CaCd2SbBr3 (#123) / LDA / formation energy: -1.1 eV/atom
Sc4PdCu2Ga (#166) / GAM (remark: doubtful: it includes the strain energy of another functional's geometry) / formation energy: -0.4 eV/atom
SrCuZnGe2 (P4/nmm) / LDA (remark: doubtful: it includes the strain energy of another functional's geometry) / formation energy: -0.4 eV/atom
CrF5 (Pbcm) / HSE06 (remark: doubtful: it includes the strain energy of another functional's geometry) / formation energy: -2.1 eV/atom [experimental value: formation enthalpy -1244 kJ/mol (give or take 0.021, at 298 K, from gas-phase and heterogeneous equilibria)]
InAlCl6 (C2) / OFR2 (remark: doubtful: it includes the strain energy of another functional's geometry) / formation energy: -1.5 eV/atom
Ag2HgSiS3Te (Cm) / PET-MAD-S 1.6 (machine-learned potential) / formation energy: -0.4 eV/atom
CuAg3V4O12 (#71) / r²SCAN / formation energy: -1.8 eV/atom
BaPtNiAl5 (Imm2) / WC (remark: doubtful: it includes the strain energy of another functional's geometry) / formation energy: -0.6 eV/atom
ordered Mg0.5Hg0.5Se (#8) / r²SCAN / formation energy: -0.8 eV/atom
CoPt2Al4 (#10) / r²SCAN / formation energy: -0.8 eV/atom
RhPt3In (#63) / PBEsol / formation energy: -0.2 eV/atom
HfZr2S3Se3 (#8) / rev-vdW-DF2 / formation energy: -1.5 eV/atom
Al5InSb6 (P31m) / LDA (remark: doubtful: it includes the strain energy of another functional's geometry) / formation energy: -0.1 eV/atom
Co4Pt (#87) / PBEsol / formation energy: 0.0 eV/atom
HfV6Sn6 (P6/mmm) / r²SCAN+rVV10+SOC (remark: doubtful: it includes the strain energy of another functional's geometry) / formation energy: -0.2 eV/atom
Li2AlGaTe4 (#82) / LDA / formation energy: -0.6 eV/atom
Pt2AuAg3 (P-3m1) / GAM (remark: doubtful: it includes the strain energy of another functional's geometry) / formation energy: 0.0 eV/atom
Au2AgZn4 (#166) / r²SCAN+SOC (remark: doubtful: it includes the strain energy of another functional's geometry) / formation energy: -0.2 eV/atom
ordered SnSe1.5Te0.5 (#31), two-dimensional crystal, 1 layer / r²SCAN+D3(BJ) / formation energy: -0.3 eV/atom
WCo4Al (#164) / HSE06 (remark: doubtful: it includes the strain energy of another functional's geometry) / formation energy: 0.0 eV/atom
Ta4GaGeC2 (#187) / PBEsol / formation energy: -0.6 eV/atom
Ag2HgSiOTe3 (#8) / r²SCAN / formation energy: -0.4 eV/atom
Hf3CSb (Cmcm) / MACE-MPA-0 (machine-learned potential) / formation energy: -0.7 eV/atom
AgAu7CuSn2 (#8) / SG4 (remark: doubtful: it includes the strain energy of another functional's geometry) / formation energy: -0.1 eV/atom
GeO (#31) / r²SCAN+rVV10 / formation energy: -1.2 eV/atom [experimental value: GeO (phase not stated): formation enthalpy -248.9 kJ/mol (anhydrous black form)]
Sc4TiSb5 (#139) / PBEsol / formation energy: -0.9 eV/atom
SrCa2Zn5Ga4 (#5) / WC (remark: doubtful: it includes the strain energy of another functional's geometry) / formation energy: -0.3 eV/atom
Y2NiZnO6 (#148) / r²SCAN+rVV10 / formation energy: -2.6 eV/atom
TiMoS2Se2 (#6) / rVV10 / formation energy: -0.9 eV/atom
NbC2 (#194) / HSE06 / formation energy: 0.8 eV/atom
Hf2ZrNi (#123) / PET-OMat-S (machine-learned potential) / formation energy: -0.2 eV/atom
Ag2CdGeTe4 (I-4) / HSE06 / formation energy: -0.3 eV/atom